DFT results

With HSE, we obtain for ZnScAlSeTe3 [P1] a calculated bandgap energy of 1.59 eV.

With HSE, we obtain for hexagonal MgMoN2 [P-6m2] a calculated bandgap energy of 0.00 eV.

Calculations on orthorhombic magnesium silicon nitride with HSE yield a calculated bandgap energy of 5.59 eV. Experimentally, it has a band gap of 5.6 eV (X-ray emission and absorption).

With HSE12s, we obtain for orthorhombic uranium diarsenide [Pnma] a calculated bandgap energy of 0.00 eV. Measurements on UAs2 (P4/nmm) find a band gap of 0 eV (a metal, no gap).

With HSE, we obtain for cubic potassium metatantalate (biaxially strained by +1% in the (110) plane) a calculated bandgap energy of 3.43 eV. As measured, unstrained KTaO3 (Pm-3m) has a band gap of 3.4 eV.

Calculations on tetragonal PbGeAs2 [P-4m2] with HSE yield a calculated bandgap energy of 0.00 eV.

With r²SCAN, we obtain for cubic Ba2UNiO6 [Fm-3m] a calculated bandgap energy of 1.36 eV.

Calculations on rhombohedral Li2CaPbCl6 [R3] (-1.5% uniaxial deformation along [0001]) with PBE0 yield a calculated bandgap energy of 5.88 eV.

Calculations on tetragonal CoPtRh3Al3 [P4mm] with LDA yield a calculated bandgap energy of 0.00 eV.

Calculations on tetragonal Ga4Si2TeSe [I-4] (under 4 GPa) with HSE12 yield a calculated bandgap energy of 1.60 eV.

With HSE, we obtain for trigonal Mg4SnSiO8 [P3m1] (-2% uniaxial deformation along [1-100]) a calculated bandgap energy of 4.81 eV.

With GW (G0W0 from PBEsol), we obtain for GeSi5 [P-3m1] a calculated bandgap energy of 0.78 eV.